First-principles data

cubic BaFeO3 (space group Pm-3m, #221), ε_[111] = -1.2%, uniaxial by hybrid DFT (HSE06) → magnetic moment 0.80 μB per atom [experimental value: unstrained BaFeO3 (cubic perovskite, Pm-3m): saturation moment per atom = 0.7 μB (powder, in a saturating field, magnetisation)]
NaLi2Ba3SbBi2 (space group Imm2) by MN15-L → calculated energy band gap 0.55 eV
lanthanum gold titanium oxide LaAuTiO4 (space group P4/nmm, #129), external pressure of 9 GPa by DFT (r2SCAN) → cell volume per atom 12.7 Å3/atom
C4H10N4S2 (space group P21/c, #14) by r²SCAN+D3(BJ) → directional harmonic mean hole mass ⟨1/m_h*⟩⁻¹ 2.340 m_e
ordered Ta0.5Nb0.5Co2 (space group P63mc, #186), ferromagnetic configuration by BEEF-vdW (remark: doubtful) → E_form -0.15 eV atom⁻¹
CaMgAsO4F (space group C2/c) by SevenNet-0 (machine-learned potential) → cell volume per atom 12.7 Å3/atom [experimental value: volume = 12.11 Å³/atom (diffraction)]
Ru3Ir2Ni2 intermetallic (space group R-3m, #166), (10-10) in-plane biaxial strain of +2% by DFT-LDA → calculated energy band gap 0.00 eV
Ti3Nb3Ge4 (space group Amm2), +1% biaxial strain in the (001) plane by DFT (r2SCAN) → cell volume per atom 16.5 Å3/atom
ordered Sn0.5Ge0.5Se0.5Te0.5 (space group P21/m, #11) by r²SCAN+rVV10 → directional harmonic mean hole mass ⟨1/m_h*⟩⁻¹ 0.263 m_e
yttrium ruthenium silicide YRu4Si6 (space group I-42m, #121) by PET-OMat-S (machine-learned potential) → E_form -0.52 eV atom⁻¹
MnAu5 (space group Pmmn) by SevenNet-0 (machine-learned potential) → bulk modulus B 118 GPa
ZrPt2S4Se2 (space group P3m1, #156) by DFT-LDA (remark: doubtful: it includes the strain energy of another functional's geometry) → E_form -0.82 eV atom⁻¹
CsLiTeBr4Cl2 (space group C2, #5), external pressure of 4 GPa by DFT (r2SCAN) (remark: doubtful) → directional harmonic mean hole mass ⟨1/m_h*⟩⁻¹ 2.593 m_e
calcium silver sulfide CaAg2S2 (space group P-3m1, #164), external pressure of 20 GPa by DFT (r2SCAN) → cell volume per atom 17.1 Å3/atom
CaO (calcium oxide), (110) in-plane biaxial strain of -1.2% by HLE17 → directional harmonic mean hole mass ⟨1/m_h*⟩⁻¹ 1.058 m_e
TaNb2Mo8 intermetallic (space group C2/m, #12), (001)-plane biaxial strain: +2%, cell clamped out of plane by hybrid DFT (HSE06) → calculated energy band gap 0.00 eV
Hf2Si (dihafnium silicide) (space group Pnma, #62) by SevenNet-0 (machine-learned potential) → cell volume per atom 19.1 Å3/atom
In2B2NAs3 (space group Amm2) by DFT (PBEsol) → minimum optical phonon frequency ω_min at the Γ point (imaginary modes negative) -167.6 cm⁻¹
LuVO3 perovskite, external pressure of 5 GPa by hybrid DFT (HSE06) → largest atomic spin magnetic moment 1.849 μB [experimental value: LuVO3 (Pnma) at ambient pressure: ordered moment = 1.2 μB (single crystal, for V, single-crystal neutron diffraction and spherical neutron polarimetry)]
Pb4CdS2Se3 (space group R3m), at 8 GPa by DFT (PBEsol) → a 4.052 Å, lattice constant c 49.33 Å, mass density 8.821 g/cm³, mean NN distance 2.827 Å, shortest Pb nearest-neighbour distance 2.838 Å, maximum distance from Pb to its first-shell neighbors 2.934 Å
Sr2MgO2I2 (space group C2/m) by DFT (PBEsol) (remark: without LO-TO splitting) → highest Γ-point phonon frequency 639 cm⁻¹
ordered Rb2Zr0.5Ti0.5Sb2 (space group I222, #23) by DFT-LDA → calculated lowest direct band-gap energy E_dir 0.200 eV
AlVO4 (aluminum vanadate) (space group I41/amd, #141) by PET-MAD-S 1.6+D3(BJ) (machine-learned potential) (remark: without LO-TO splitting) → highest Γ-point phonon frequency 992 cm⁻¹
nickel indium tin antimonide Ni4In3Sn3Sb2 (space group R3m, #160) by hybrid DFT (HSE06) → DOS within ~0.4 eV of E_F 0.302 states/eV per atom